First-principles data

KNa2CuO2 (I4mm, #107) was studied in r²SCAN+rVV10, where its formation energy equals -1.25 eV per atom.
Within hybrid DFT (HSE06), CsBaBr3 (Pnma, #62) is found to have a theoretical least direct gap of 5.88 eV.
Within VASP (PBEsol), Cu Σ5(310) with O and Y is found to have a work of separation of 1.50 J/m², a segregation energy of -2.52 eV per solute and an embrittling potency of 0.870 eV per solute.
Within DFT (r2SCAN), Na8O3(O2) (P4/mmm, #123) is found to have a formation energy of -1.23 eV per atom.
Within DFT (r2SCAN), LaCuPb (F-43m, #216) is found to have a magnetic moment of 0.00 μB per atom.
cubic BN doped with beryllium to a concentration of 10^18.4 cm⁻³ and grown at 1700 °C, anion share 1 and a hydrogen pressure of 10^0 bar was studied in our DFT code (r²SCAN) (remark: hydrogen from H2 or its compound with the anion, whichever gives it the lower chemical potential; in holes, at the solubility limit), where its log10 of the doping limit per cm³ equals 19.56.
Within BEEF-vdW, Gd2LuO4I (Imm2, #44) is found to have a volume of 20.2 Å³ per atom.
Within r²SCAN+rVV10, ScIrAs (P4/nmm) is found to have a volume of 17.8 Å³ per atom.
Si: the Si(001) surface with 1 F, 1 Si and 1 H added, structure 306ae6 was studied in our DFT code (PBEsol), where its energy from the start equals -1.57 eV.
Ag3VS4 (Pmn21) was studied in DFT (r2SCAN), where its formation energy equals -0.50 eV per atom.
H–Si–S–Si–OCH3 dimers at −2% strain was studied in VASP (PBE, half hole), where its O 1s shift equals -0.16 eV and its Si 2p shift of the left atom equals 0.52 eV.
Within DFT (r2SCAN), BaSnF6 (R-3m, #166) is found to have a density of 5.08 g/cm³ and a cohesive energy of 4.69 eV/atom.
BaRh2GeSi (I4mm, #107) was studied in DFT (r2SCAN), where its volume equals 21.0 Å³ per atom.
GaP, doped with 10^17.5 cm⁻³ C and 10^17.3 cm⁻³ S, grown at 1000 °C with anion share 0 was studied in HSE (33% exact exchange) defect energies in mass action, where its log10 of the holes per cm³ equals 17.01.
Within DFT (r2SCAN), SmNiGe (I4_1md, #109) is found to have a density of 7.99 g/cm³ and a states at Fermi level of 0.713 per eV per atom.
ThGeF8 (P4/nbm) was studied in r²SCAN+rVV10, where its formation energy equals -3.45 eV per atom.
SiC: 4H-SiC with 2 C added, structure 1369d9 was studied in our DFT code (PBEsol), where its energy from the start equals -4.53 eV.
chrysoberyl (BeAl2O4) was studied in DFT (r2SCAN), where its formation energy equals -3.23 eV per atom. When it is measured, the formation enthalpy is -2301 kJ/mol, or -3.407 eV/atom (298 K, Kubaschewski's thermochemical tables).
Within DFT (r2SCAN), Si in +0.5% strained Ge(001) in the presence of I (Δμ = −0.4 eV) is found to have a surface energy of 0.705 J/m², a distance to a phase boundary of 0.29 eV and a segregation energy of -0.0917 eV.
Within DFT (r2SCAN), LaMgPt(10-10) (P-62m, #189) is found to have a work function of 2.67 eV.
Within DFT (r2SCAN), UPS (P4/nmm, #129) is found to have a theoretical band gap of 0.00 eV. When UPS (P4/nmm) is measured, the band gap is 0 eV (a metal, no gap).
Within r²SCAN+rVV10, InSnAsO6 (P312) is found to have a density of 6.61 g/cm³ and a cohesive energy of 4.61 eV/atom.
Within VASP (PBE+U), Mo(100)|CaO|MnO|ZnO at −1% strain is found to have a work function of 3.39 eV, an ordering energy of 25.0 meV, a film's stress of -2.49 N/m and a work of separation of 2.96 J/m².
Within DFT-PBE, La2Sb(001) (I4/mmm, #139) is found to have a work function of 2.41 eV.